First-principles data

Task: estimate the r2SCAN+rVV10 result for (NO)(AsF6) (Pa-3, No. 205).
Answer: shear modulus 13 GPa and Young's modulus 33 GPa

Q: What does r²SCAN give for BaGaSnH (R3m, No. 160)?
A: The shear modulus is 23 GPa and the Young's modulus is 58 GPa.

Q: What does r2SCAN+rVV10 give for AgTaO3 (R-3c, No. 167)?
A: The shear modulus is 79 GPa and the Young's modulus is 210 GPa.

In experiments on Ti0.8Hf0.2N (alloy, Fm-3m), the Young's modulus is 447 GPa (film, Berkovich nanoindentation).
Q: What does r²SCAN give for HfTi4N5 (I4/m)?
A: The shear modulus is 180 GPa and the Young's modulus is 447 GPa.

Task: estimate the r2SCAN+rVV10 result for AgRh2Ir3Sb4Te8 (P-3).
Answer: shear modulus 65 GPa and Young's modulus 163 GPa

Q: What does r²SCAN give for TiRuO4 (Cmmm, No. 65)?
A: The shear modulus is 110 GPa and the Young's modulus is 288 GPa.

Q: What does r²SCAN give for Tl3ReO6 (P-1)?
A: The shear modulus is 8 GPa and the Young's modulus is 21 GPa.

Task: estimate the r2SCAN+rVV10 result for BaHfS3 (Pnma, No. 62).
Answer: shear modulus 39 GPa and Young's modulus 102 GPa

Task: estimate the r²SCAN result for Mn4Al3Si5 (P4mm).
Answer: shear modulus 144 GPa and Young's modulus 344 GPa

Task: estimate the GGA-PBEsol result for LiNb2Zn (P4/nmm, No. 129).
Answer: shear modulus 20 GPa and Young's modulus 54 GPa

Task: estimate the r²SCAN result for Cs2AuPO4 (C2/m, No. 12).
Answer: shear modulus 8 GPa and Young's modulus 21 GPa

Task: estimate the r²SCAN result for Li16Cu5Ge5Te3 (R3m, No. 160).
Answer: shear modulus 30 GPa and Young's modulus 73 GPa

Task: estimate the GGA-PBEsol result for HfTaWSn (Cmcm).
Answer: shear modulus 53 GPa and Young's modulus 144 GPa

Q: What does r²SCAN give for Sc2Tc3Ru (P63/mmc, No. 194)?
A: The shear modulus is 49 GPa and the Young's modulus is 136 GPa.

Task: estimate the r2SCAN+rVV10 result for ZnSnO2 (Pca21, No. 29).
Answer: shear modulus 18 GPa and Young's modulus 47 GPa

Task: estimate the r²SCAN result for TiTaCNBr2 (Pmm2).
Answer: shear modulus 28 GPa and Young's modulus 68 GPa

Q: What does r2SCAN+rVV10 give for BeCd2ZnAs8 (P1)?
A: The shear modulus is 30 GPa and the Young's modulus is 77 GPa.

Task: estimate the GGA-PBEsol result for Li2PtGe2 (R-3m, No. 166).
Answer: shear modulus 34 GPa and Young's modulus 91 GPa

Task: estimate the r²SCAN result for Sr2SnO4 (P42/ncm).
Answer: shear modulus 57 GPa and Young's modulus 148 GPa

Q: What does r²SCAN give for CuAu-I ordered In0.5Ga0.5As (P-4m2, No. 115)?
A: The shear modulus is 36 GPa and the Young's modulus is 91 GPa.

Q: What does r²SCAN give for Bi2GeO5 (Cmc21, No. 36)?
A: The shear modulus is 45 GPa and the Young's modulus is 110 GPa.

Q: What does r²SCAN give for FeNiPtCu (Pmmm, No. 47)?
A: The shear modulus is 84 GPa and the Young's modulus is 221 GPa.

Q: What does r²SCAN give for Ca2Mg(CO3)3 (P31c, No. 159)?
A: The shear modulus is 31 GPa and the Young's modulus is 84 GPa.

Q: What does r²SCAN give for TiNi11Be8 (P4/mmm, No. 123)?
A: The shear modulus is 114 GPa and the Young's modulus is 287 GPa.

Task: estimate the DFT-LDA result for ordered Hg0.5Zn0.5I2 (I-4, No. 82).
Answer: shear modulus 8 GPa and Young's modulus 20 GPa

Q: What does r2SCAN+U give for CuZn4O5 (I-4)?
A: The shear modulus is 33 GPa and the Young's modulus is 93 GPa.

Task: estimate the r²SCAN result for Li6SrCa6 (Immm, No. 71).
Answer: shear modulus 8 GPa and Young's modulus 21 GPa

Task: estimate the GGA-PBEsol result for LiThRh2 (P4/mmm).
Answer: shear modulus 56 GPa and Young's modulus 146 GPa

Task: estimate the r2SCAN+rVV10 result for WRe2Te4 (P-1, No. 2).
Answer: shear modulus 31 GPa and Young's modulus 78 GPa

Task: estimate the r²SCAN result for HfTaSi (Ima2, No. 46).
Answer: shear modulus 128 GPa and Young's modulus 312 GPa

Task: estimate the r²SCAN result for Ca2ScPt7P3 (I-4m2, No. 119).
Answer: shear modulus 60 GPa and Young's modulus 160 GPa

Task: estimate the r²SCAN result for Lu2Hf2N3 (C2/m, No. 12).
Answer: shear modulus 123 GPa and Young's modulus 301 GPa